{"compound": "MnFeC2O6", "space_group": "R-3, no. 148", "system": "-1.5% biaxial strain in the (0001) plane", "method": "PBE", "volume per atom [Å³/atom]": 10}
{"compound": "Fe2CoNi", "space_group": "P4/mmm, no. 123", "method": "EAM (force field)", "remark": "doubtful: it relaxed to a cell whose proportions differ from the given one's by over 8%", "lowest optical-branch frequency at the BZ center (negative for an imaginary mode) [cm^-1]": 72.18}
{"compound": "scandium nitride", "space_group": "P63mc, no. 186", "system": "on the lattice of InN", "method": "MACE-MPA-0+D3(BJ) (machine-learned potential)", "C44 [GPa]": 43.23, "Hill-averaged Poisson ratio": 0.270, "polycrystalline P-wave velocity [km/s]": 6.322, "speed of sound (shear waves, polycrystal) [km/s]": 3.547, "Debye temperature (elastic) [K]": 468.2, "observed": "unstrained ScN (Fm-3m): Debye temperature 721 K"}
{"compound": "MgGeN2", "space_group": "P3m1", "method": "PET-MAD-S 1.6 (machine-learned potential)", "lowest optical-branch frequency at the BZ center (negative for an imaginary mode) [cm^-1]": 171.9}
{"compound": "Zr4CP4", "space_group": "I4/mmm", "system": "-0.75% biaxial strain in the (001) plane", "method": "SCAN", "calculated Eg [eV]": 0.0}
{"compound": "CuNi3Sn2Bi", "space_group": "Cm, no. 8", "system": "+2% uniaxial strain along [001]", "method": "PBEsol", "lattice parameter along the a axis [Å]": 11.80, "lattice parameter b [Å]": 3.966, "lattice constant c [Å]": 5.329, "density ρ [g/cm³]": 9.649, "average nearest-neighbor distance [Å]": 2.531, "shortest Bi–X distance (X in the first shell) [Å]": 2.571}
{"compound": "Rb2AgCrF6", "space_group": "Fm-3m, no. 225", "method": "PBE", "volume per atom [Å³/atom]": 17}
{"compound": "BaSn3O4", "system": "two-dimensional crystal", "method": "PBEsol", "remark": "doubtful", "E_vac − E_CBM [eV]": 1.2}
{"compound": "Pb3SSe2", "space_group": "I4/mmm, no. 139", "method": "optB88-vdW", "volume per atom [Å³/atom]": 29}
{"compound": "MgZr", "space_group": "P-6m2", "method": "r²SCAN", "remark": "without LO-TO splitting", "maximum zone-center phonon frequency (no LO-TO splitting) [cm^-1]": 234}
{"compound": "Sr2HfSnO6", "space_group": "P4/m, no. 83", "method": "PBE", "density ρ [g/cm³]": 6.812, "average nearest-neighbor distance [Å]": 2.193, "lattice parameter along the a axis [Å]": 5.762, "lattice constant c [Å]": 4.174, "average distance from the Sn site to its 6 nearest neighbors [Å]": 2.080}
{"compound": "As2I2F11", "space_group": "C2", "method": "r²SCAN+D3(BJ)", "formation enthalpy [eV atom⁻¹]": -2.0}
{"compound": "cadmium sulfide", "space_group": "P63/mmc, no. 194", "method": "rev-vdW-DF2", "volume per atom [Å³/atom]": 21, "observed": "CdS (F-43m): volume 24.81 Å³/atom (diffraction)"}
{"compound": "Ba3Mg2Bi3", "space_group": "P-4m2, no. 115", "method": "PET-OMAD-S (machine-learned potential)", "remark": "without LO-TO splitting", "maximum zone-center phonon frequency (no LO-TO splitting) [cm^-1]": 201}
{"compound": "wurtzite gallium nitride", "space_group": "P63mc, no. 186", "system": "at 7.5 GPa", "method": "Tersoff (force field)", "lowest optical-branch frequency at the BZ center (negative for an imaginary mode) [cm^-1]": 151.8}
{"compound": "ordered Hf0.75Ti0.25O2", "space_group": "Cmmm, no. 65", "method": "HSE06", "calculated Eg [eV]": 3.2}